MnB2 (P6/mmm): theory against experiment

Lattice constant a
- calculated, GGA-PBEsol: 2.987 Å
- lab: 3.005 Å (diffraction)
- lab: 3.009 Å

Lattice constant c
- calculated, GGA-PBEsol: 2.882 Å
- lab: 3.038 Å (diffraction)
- lab: 3.039 Å